| Crystal | Symmetry | Case | Method | Remark | Result | observed |
|---|---|---|---|---|---|---|
| K2TaNbO6 | Imm2 | - | MS0 | - | calculated Eg 2.53 eV | KTa0.5Nb0.5O3 (alloy): band gap = 3.6 eV |
| Ti2CrFe | Fm-3m, cubic | - | RPA@PBEsol | doubtful: it includes the strain energy of another functional's geometry | heat of formation -0.13 eV per atom | - |
| Al4NP3 | Amm2 | at 8 GPa | r2SCAN meta-GGA | - | a 3.575 Å; unit cell dimension b 7.236 Å; c 10.13 Å; ρ 2.723 g/cm³; average nearest-neighbour interatomic distance 2.101 Å; minimum first-shell coordination distance d_min of Al 1.932 Å | - |
| BeInAlSe4 | I-4 | - | GGA-PBEsol | - | lowest q = 0 optical phonon frequency ν_opt (minus sign if imaginary) 75.85 cm-1; orientationally averaged electronic relative permittivity εr,∞ 7.130; static refractive index n(0) averaged over directions 2.670; optical anisotropy Δn (ne − no) -0.034 | - |
| Ga2AlInAs3Sb | Cm | - | HISS | - | volume per atom 25.2 Å3/atom | - |
| CaLaPdZn2 | Imm2 | +1.2% biaxial strain in the (100) plane | SevenNet-l3i5 (machine-learned potential) | - | strain energy 1.484 meV atom⁻¹; average in-plane stress (tensile positive) 0.835 GPa | - |
| BeMgSe2 | P-4m2, tetragonal | - | MACE-MPA-0 (machine-learned potential) | - | lowest q = 0 optical phonon frequency ν_opt (minus sign if imaginary) 101.0 cm-1 | - |
| NiAs-type IrSn | - | - | SCAN | - | density of states N(E) averaged over approximately EF ± 0.2 eV 0.403 states/eV per atom; avg. Fermi velocity vF 7.698 10⁵ m/s | - |
| Si7C | P-4m2, tetragonal | (001)-plane biaxial strain: +0.5% | CHGNet 0.3.0 (machine-learned potential) | doubtful: it relaxed to a cell whose proportions differ from the given one's by over 8% | volume per atom 16.9 Å3/atom | - |
| Ga2Si2O7 | Fd-3m, cubic | - | HSE06 hybrid DFT | - | volume per atom 8.5 Å3/atom | - |
| Ti4AuSiC2 | P-6m2, hexagonal | - | r2SCAN+SOC | - | density of states N(E) averaged over approximately EF ± 0.2 eV 0.538 states/eV per atom | - |
| BiNbO4 | I4_1/a, tetragonal | - | MACE-MPA-0 (machine-learned potential) | - | volume per atom 13.8 Å3/atom | BiNbO4 (P-1): volume = 13.55 Å³/atom (diffraction) |
| Ca3Cu2 | P-3m1, trigonal | - | DFT-LDA | - | heat of formation 0.00 eV per atom | - |
| BiTlF6 | R-3, rhombohedral | (10-10)-plane biaxial strain: +1.2% | GGA-PBEsol | - | low-frequency dielectric constant 9.5 | - |
| Al4CO4 | Cmc2_1, orthorhombic | uniaxial [001] strain of +1.5% | GGA-PBEsol | - | strain energy 1.333 meV atom⁻¹; uniaxial tensile stress (negative in compression) 2.312 GPa | - |
| HfCo2In | Fm-3m | - | DFT-LDA | - | density of states N(E) averaged over approximately EF ± 0.2 eV 0.691 states/eV per atom; avg. Fermi velocity vF 2.964 10⁵ m/s; DOS spin polarization near EF 16.12 %; max. atomic spin moment ms 0.454 μB | - |
| BeCdSn2As4 | I-4, tetragonal | - | HSE06 hybrid DFT | - | calculated Eg 0.80 eV | - |
| LuAgS2 | C2, monoclinic | - | GGA-PBEsol | - | heat of formation -1.32 eV per atom | - |
| Mo3W3Pt2 | R32 | - | WC | - | calculated Eg 0.00 eV | - |
| Hg2Cd3S4Se | R3m | on the lattice of Hg2Zn3S4Se | r2SCAN meta-GGA | without LO-TO splitting | top zone-centre optical mode 360 cm-1 | - |
| GeO2 | Fddd | - | r2SCAN meta-GGA | - | ρ 5.575 g/cm³; average nearest-neighbour interatomic distance 1.876 Å; mean nearest-neighbour (NN) distance of germanium for a coordination number of 6 1.889 Å | GeO2 (α): density = 6.239 g/cm³ |
| YMg3Pt4Sb4 | P-43m, cubic | - | r2SCAN meta-GGA | - | K0 105 GPa | - |
| Sn4GeS5 | R-3m, rhombohedral | - | r2SCAN meta-GGA | - | volume per atom 23.5 Å3/atom | - |
| SnPbGe3Si3 | Pm, monoclinic | under biaxial strain of +1.6% in the (001) plane, other dimensions fixed | r2SCAN meta-GGA | - | lowest q = 0 optical phonon frequency ν_opt (minus sign if imaginary) 45.19 cm-1 | - |